First-principles data

compound & space group & case & theory & calculated minimum direct band gap [eV] & lab value \\
\hline
Ga$_{3}$PAs$_{2}$ & I$\bar{4}$m2, #119 & (100)-oriented surface, thickness t = 4.0 Å & HSE06@PBE & 2.261 & - \\
WMoO$_{6}$ & Amm2, #38 & sheet, 2-layer & HSE06 & 1.098 & - \\
alpha-GeS & - & sheet, 2-layer & HSE06@PBE & 2.112 & bulk GeS (Pnma): smallest direct gap = 1.6 eV (single crystal, room-temperature absorption) \\
zincite (ZnO) & - & (10$\bar{1}$0)-oriented surface, thickness t = 8.5 Å & HSE06@PBE & 2.642 & bulk ZnO (P63mc): band gap = 3.3 eV (298 K) \\